Calculated properties

Task: estimate the PET-MAD-S 1.6 (machine-learned potential) result for BiAgS(010) surface in Pnma (4.4-Å-thick slab).
Answer: surface energy 0.31 J/m2

Task: estimate the PET-OMat-S (machine-learned potential) result for BiNiPdSb(11-20) surface in P3m1 (6.2-Å-thick slab).
Answer: surface energy 0.72 J/m2

Q: What does PBEsol give for ZrHfCN(11-20) surface in R3m (6.5-Å-thick slab)?
A: The work function is 3.41 eV.

Q: What does PBEsol give for In3Lu in Pm-3m?
A: The volume is 23.2 Å³/atom.
Experimentally, it has a volume of 23.59 Å³/atom (diffraction).

Q: What does PW91 give for HInO2(100) surface in Pmn21 (10.0-Å-thick slab)?
A: The ionization energy is 6.36 eV.

Q: What does HSE03 give for the neutral Si vacancy (next to 1 Ge and 3 Si) in SiGe in P-6m2 (32-atom supercell)?
A: The theoretical widest gap near the Fermi level is 0.456 eV and the theoretical gap between filled and empty levels is 0.456 eV.
Experiment gives Si0.5Ge0.5 (alloy, amorphous) an optical gap of 1.45 eV (film, hydrogenated a-Si,Ge:H, about 50 at.% Ge, glow discharge, Tauc plot).

Q: What does r²SCAN give for the (0001) surface of 4H-Ag in P63/mmc (7.0 Å film)?
A: The mean distance to the nearest neighbour is 2.879 Å, the distance between the film's outermost nuclei is 4.680 Å and the shortest distance between two atoms is 2.879 Å.

Task: estimate the LDA result for Bi2Te3 in R-3m.
Answer: energy of formation -0.20 eV/atom
As measured, it has a formation enthalpy of -79.21 kJ/mol (powder, 298 K, EMF of concentration cells).

Task: estimate the PBEsol result for AlMn3C in Pm-3m.
Answer: lattice constant a 3.758 Å
When it is measured, a = 3.87 Å (perovskite, carbon content x about 1 to 1.2).

Task: estimate the r²SCAN result for AlSc4N5 in C2/m.
Answer: hole mass (harmonic mean over directions) 0.404 m_e

Q: What does PBEsol give for GaIn3AsN3 in Pm?
A: The volume is 16.9 Å³/atom.

Task: estimate the optB88-vdW result for ScCsF4(100) surface in I-4m2 (12.2-Å-thick slab).
Answer: ionization energy 8.00 eV